Crystal & Symmetry & System & Theory & Remark & Electron effective mass m* [m0] & measured \\
\hline
Sn2Ge2SeTe3 & Cm & -3% uniaxial strain along [001] & TPSS & doubtful: the gap is so narrow that the bands may be inverted & 0.15 & - \\
tetragonal MgO (magnesia) & #123 & - & r2SCAN+SOC & - & 0.41 & - \\
forsterite (magnesium orthosilicate) & - & +0.75% axial strain in the [100] direction & r2SCAN meta-GGA & - & 0.42 & - \\
trigonal Ca$_3$P$_2$ (calcium phosphide) & #164 & -1% axial strain in the [11$\bar{2}$0] direction & DFT (PBEsol) & - & 0.65 & - \\
tetragonal Cs$_2$NaBiCl$_6$ (cesium sodium bismuth chloride) & #123 & at a pressure of 8 GPa & r2SCAN meta-GGA & - & 0.24 & - \\
orthorhombic TaNbO$_5$ & #25 & - & DFT (PBE) & - & 0.68 & - \\
tetragonal ordered Sn$_{0.1}$Si$_{0.4}$Ge$_{0.5}$ & #119 & +2% strain along the [001] axis, no transverse cell relaxation & DFT (PBEsol) & doubtful: the gap is so narrow that the bands may be inverted & 0.26 & - \\
orthorhombic BaSrZr$_2$O$_6$ & #38 & +1% axial strain in the [001] direction & DFT (PBEsol) & - & 0.53 & - \\
manganotapiolite (manganese tantalate) & - & - & DFT (PBEsol) & - & 1.36 & - \\
α-AlF3 & R-3c & at 4 GPa & DFT (PBE) & - & 0.54 & - \\
orthorhombic PbGeO$_3$ (lead metagermanate) & #63 & - & PBE+D3(BJ) & - & 0.58 & - \\
delafossite LuAgO$_2$ & - & - & DFT-LDA & - & 0.53 & - \\
tetragonal NaCa$_2$Ta$_3$O$_{10}$ & #123 & - & PW91 & - & 0.43 & - \\
monoclinic CdHgZn$_2$S$_4$ & #8 & biaxial ε$_∥$ = -2.4%, (010) plane & DFT (PBE) & - & 0.12 & - \\
monoclinic Ga$_6$P$_5$As & #8 & - & DFT-LDA & doubtful & 0.22 & - \\
InGaS2 & - & sheet, +1% uniaxial strain along a shortest lattice vector & DFT (PBEsol) & - & 0.25 & - \\
tetragonal K$_2$HF & #123 & biaxial ε$_∥$ = +2%, (110) plane & WC & - & 0.74 & - \\
cubic ordered NaBr$_{0.75}$Cl$_{0.25}$ & #221 & biaxial ε$_∥$ = -1%, (001) plane & optB88-vdW & - & 0.33 & - \\
monoclinic MgZnW$_2$O$_8$ & #3 & biaxial ε$_∥$ = +2%, (001) plane & r2SCAN meta-GGA & - & 1.60 & - \\
cubic Rb$_4$SeS$_4$ & #215 & - & DFT-LDA & - & 2.11 & - \\
monoclinic Cd$_2$SnSiN$_4$ & #7 & applied [010]–[001] shear of +3% & DFT (PBE) & - & 0.13 & - \\
YScTa2O8 & P2 & +1.5% biaxial strain in the (001) plane & DFT-LDA & - & 1.80 & - \\
orthorhombic HfZrTi$_2$O$_8$ & #21 & -1.6% axial strain in the [001] direction & DFT (PBEsol) & doubtful & 0.75 & - \\
tetragonal SrCaTiSnO$_6$ & #99 & - & DFT (PBE) & doubtful & 0.68 & - \\
tetragonal CsN$_3$ (cesium azide) & #123 & - & DFT-LDA & - & 0.71 & - \\
WMoS$_2$Se$_2$ & - & two-dimensional structure, in-plane strain: +2.25%, biaxial & DFT (PBE) & - & 0.38 & - \\
β-BiI & C2/m & +1.5% uniaxial strain along [100], other dimensions held & DFT-LDA & - & 0.17 & BiI (C2/m): electron mass = 0.15 m_e (2.6e+18 carriers per cm³, in the basal plane, Shubnikov-de Haas cyclotron mass) \\
monoclinic WSSe & #8 & +3% strain along the [010] axis, no transverse cell relaxation & GFN1-xTB (tight binding) & doubtful & 0.64 & - \\
tetragonal SrAl$_2$TiO$_6$ & #123 & - & DFT (PBEsol) & - & 0.89 & - \\
tetragonal Cd$_2$MgWO$_6$ & #87 & - & LDA (VWN) & - & 0.32 & - \\
orthorhombic ordered Zr$_{0.25}$Ti$_{0.75}$O$_2$ & #21 & -1.5% axial strain in the [001] direction & DFT (PBEsol) & - & 0.65 & - \\
trigonal K$_4$SbTaO$_6$ & #143 & - & DFT (PBE) & doubtful & 1.68 & - \\